* MnPb4 [Fmmm]: CHGNet 0.3.0 (machine-learned potential) (remark: not the ground state) volume 31 Å³ per atom
* zinc blende InN: r²SCAN volume 16 Å³ per atom [observed: InN (P63mc): volume 15.39 Å³/atom (diffraction)]
* Rh₄NiAl₅ [P4/mmm]: PET-OMat-S (machine-learned potential) enthalpy of formation -1.0 eV atom⁻¹
* tetragonal BaWO₄: HSE06 (remark: doubtful) conduction-band effective mass 1.47 m_0
* InB₄P₃As₂ [R3m]: HSE06 computed energy band gap 0.0 eV
* Pt₁₀FeNi [P2/m]: r²SCAN (remark: not the ground state) volume 15 Å³ per atom
* V₄Cr [R-3m], under uniaxial strain of -3% in the [0001] direction: BEEF-vdW mean density of states in a window of roughly ±0.2 eV centred on EF 1.535 states/eV per atom, elastic strain energy 4.146 meV atom⁻¹, axial stress under uniaxial loading (tensile positive) -2.730 GPa
* Nb₂Ti₃Mo₄ [P-3m1]: HISS volume 16 Å³ per atom
* Pt₂Cu₂Ga [R-3m]: r²SCAN density ρ 14.06 g/cm^3, average nearest-neighbour interatomic distance 2.595 Å, unit-cell edge length a 2.738 Å, cell length c 32.03 Å, mean distance d_avg of the 12 nearest atoms from the Ga site 2.653 Å
* Pt₂Al₃ [P-3m1]: r²SCAN enthalpy of formation -1.1 eV atom⁻¹ [observed: formation enthalpy -475 kJ/mol (quoted from the de Boer and Pretorius compilations)]
* ScAgZnAl [F-43m]: GGA-PBEsol elastic stiffness constant C44 62.25 GPa, Voigt-Reuss-Hill Poisson ratio ν_VRH 0.334, longitudinal acoustic velocity (polycrystalline average) 4.957 km/s, vt (polycrystal) 2.477 km/s, elastic Debye temperature θD 324.4 K
* MnPdPtO₆ [P312]: HSE06 largest atomic spin magnetic moment 3.052 Bohr magnetons
* Sr₄PBiS [I4mm], at p = 1 GPa: HSEsol computed direct band gap 1.050 eV
* Co₂Pt₅Ge₃Si₅ [R3m]: PET-OMat-S (machine-learned potential) volume 16 Å³ per atom
* HfMn₂Zn₃ [P4/mmm]: HSE03 computed energy band gap 0.0 eV
* L10 CoPt [P4/mmm]: r²SCAN mean density of states in a window of roughly ±0.2 eV centred on EF 0.753 states/eV per atom, average vF 4.519 10⁵ m/s, spin polarisation in the vicinity of the Fermi level -60.68 %, largest atomic spin magnetic moment 2.164 Bohr magnetons [observed: ordered moment 1.7 μB (for Co, on a powder)]
* PbLaN [P4/nmm]: SCAN mean density of states in a window of roughly ±0.2 eV centred on EF 0.748 states/eV per atom
* Mg₂Ge₃ZnS₆ [P2/m], at p = 9 GPa: r²SCAN volume 17 Å³ per atom
* Co₂PdSi₂ [P4/mbm]: LAK mean density of states in a window of roughly ±0.2 eV centred on EF 0.509 states/eV per atom
* In₄Al₂N₃As₃ [P3m1]: PET-MAD-S 1.6 (machine-learned potential) enthalpy of formation -0.2 eV atom⁻¹
* MgZrNi₂ [P4₂/mmc]: PET-OMat-S (machine-learned potential) enthalpy of formation -0.3 eV atom⁻¹
* Zn₃GeS₄ [Pmm2]: HSE06 conduction-band effective mass 0.54 m_0
* Fe₂PtPdNi₄ [P4/mmm]: HSE06 computed energy band gap 0.0 eV
* Ba3Ag2Sb4 [C2/m]: optPBE-vdW (remark: doubtful: it includes the strain energy of another functional's geometry) enthalpy of formation -0.7 eV atom⁻¹